Calculated properties

We ran GGA-PBEsol on orthorhombic VNbP₂ (Pmc2₁) and found that its average volume per atom is 14.4 Å3/atom.
When tetragonal LaFeGa₅ (P4/mmm) (using the ScFeGa₅ cell parameters) is calculated with r²SCAN (remark: without LO-TO splitting), the highest Γ-point phonon frequency is 319 1/cm.
When Mg5OTe4 (I-4m2) is calculated with HSE06, the computed lowest direct band-gap energy E_dir is 3.112 eV.
When cubic Ti₄PdPt₃Ge₄ (P4̄3m) is calculated with r²SCAN, the n_e − n_o is 0.000.
We ran PET-OMAD-S (machine-learned potential) on cubic Ag₂LiRhH₆ (Fm3̄m) and found that its ν_VRH is 0.407, its isotropic aggregate V_P is 3.918 km/s, its speed of sound (shear waves, polycrystal) is 1.554 km/s and its Debye temperature from elastic constants is 259.4 K.
We ran HSE06 on monoclinic Cs₂NaInI₄ (P2/m) and found that its computed VBM–CBM gap is 3.43 eV.
When cubic Y₃InO (Pm3̄m) (using the Y₃AlO cell parameters) is calculated with WC, the DOS within ~0.2 eV of E_F is 0.518 states/eV per atom.
When trigonal Hf₂Sn₃S₁₀ (P3̄m1) (under +1.8% shear between [112̄0] and [0001]) is calculated with rVV10, the strain energy E_s is 0.220 meV per atom and the shearing stress (τ) is 0.170 GPa.
We ran MACE-MPA-0 (machine-learned potential) on trigonal ZrHfNbN₃ (P3m1) and found that its heat of formation is -1.53 eV/atom.
When AlCu3 (Cmmm) (on the lattice of NiCu3) is calculated with r²SCAN, the average nearest-neighbor distance is 2.500 Å and the mean distance d_avg of the 12 nearest atoms from the Al site is 2.506 Å.
We ran PET-OMat-S (machine-learned potential) on YMgRh2Ge2 (P-3m1) (remark: without LO-TO splitting) and found that its highest Γ-point phonon frequency is 323 1/cm.
We ran r²SCAN+rVV10 on zinc blende beryllium selenide (F4̄3m) (+0.5% equibiaxial strain in (001)) and found that its strain energy E_s is 0.358 meV per atom and its mean in-plane stress σ_∥ (positive = tensile) is 0.720 GPa.
When Cu2Ge (P-62m) is calculated with r²SCAN, the DOS within ~0.2 eV of E_F is 0.293 states/eV per atom.
We ran PET-OMAD-S (machine-learned potential) on tetragonal Ti₃Mo₂ (I4/mmm) and found that its single-crystal elastic constant C44 is 0.64 GPa and its ν_VRH is 0.469.
When CsRb2KI4 (Cmmm) is calculated with r²SCAN+D4, the heat of formation is -1.89 eV/atom.
We ran LDA on monoclinic Tl₂PdHgCl₆ (C2/m) and found that its bulk modulus B_0 is 39 GPa.
We ran MACE-MPA-0 (machine-learned potential) on Ag2Au3Sn (P1) and found that its isotropic shear modulus μ (Hill approximation) is 16.17 GPa, its E_Hill is 45.71 GPa, its highest Γ-point phonon frequency of the simulation cell is 129.5 1/cm, its excess enthalpy over a mechanical mixture of R32 Au₅Sn and R32 Ag₅Sn is -37.33 meV per atom, its ν_VRH is 0.413 and its isotropic aggregate V_P is 2.848 km/s.
We ran rVV10 on SiBr3 (R-3) and found that its minimum optical phonon frequency ω_min at the Γ point (imaginary modes negative) is 29.51 1/cm.
We ran r²SCAN on Na4AuBr2Cl (P2/m) and found that its average distance from Br to its 6 nearest neighbors is 2.956 Å.
We ran r²SCAN on Sn5SSe2Te2 (R3m) and found that its heat of formation is -0.34 eV/atom.
When trigonal Mo₅S₂Se₆Te₂ (P3m1) is calculated with LDA (remark: doubtful: it includes the strain energy of another functional's geometry), the heat of formation is -0.42 eV/atom.
When tetragonal RhNiP (P4/nmm) is calculated with GGA-PBEsol, the heat of formation is -0.74 eV/atom.
When trigonal Ga₂Al₂N₃P (P3m1) is calculated with GGA-PBEsol, the Debye temperature from elastic constants is 597.1 K.
We ran HSE06 on Ti10CdIn (C2/m) (-3% uniaxial strain along [100]) and found that its average volume per atom is 17.6 Å3/atom.
When Cu2CdGeSSe3 (Cm) (at 2 GPa) is calculated with PBEsol+U, the computed lowest direct band-gap energy E_dir is 0.473 eV.
We ran GGA-PBEsol on monoclinic Sc₂InAlN₄ (P2/m) (remark: without LO-TO splitting) and found that its highest Γ-point phonon frequency is 679 1/cm.
When NaRhSe2 (R3m) is calculated with mBEEF (remark: doubtful), the direction-averaged hole mass m_h (harmonic mean) is 1.763 m0.
When triclinic NaS (sodium disulfide) (P1̄) is calculated with r²SCAN0, the computed VBM–CBM gap is 3.74 eV.
When hexagonal Ti₃Bi (P6₃/mmc) is calculated with LDA (remark: doubtful: it includes the strain energy of another functional's geometry), the heat of formation is -0.17 eV/atom.
We ran r²SCAN+rVV10 on InS (Fmm2) and found that its average volume per atom is 26.7 Å3/atom. When InS (Pnnm) is measured, the volume is 23.29 Å³/atom (diffraction).
We ran GGA-PBEsol on triclinic Nb₄W (P1̄) and found that its average volume per atom is 17.1 Å3/atom.
We ran GGA-PBEsol on rhombohedral CuGeAsSe (R3m) (remark: metallic, and in good metals electrons carry most of the heat; the lattice part leaves out scattering by electrons, so may be too high) and found that its minimum optical phonon frequency ω_min at the Γ point (imaginary modes negative) is 52.42 1/cm, its Tr(κ_L)/3 at 300 K is 14.10 W m⁻¹ K⁻¹, its lattice contribution to the thermal conductivity normal to the c axis at 300 K is 14.71 W m⁻¹ K⁻¹ and its isotopically pure lattice thermal conductivity κ_pure at 300 K, averaged over x, y and z is 14.49 W m⁻¹ K⁻¹.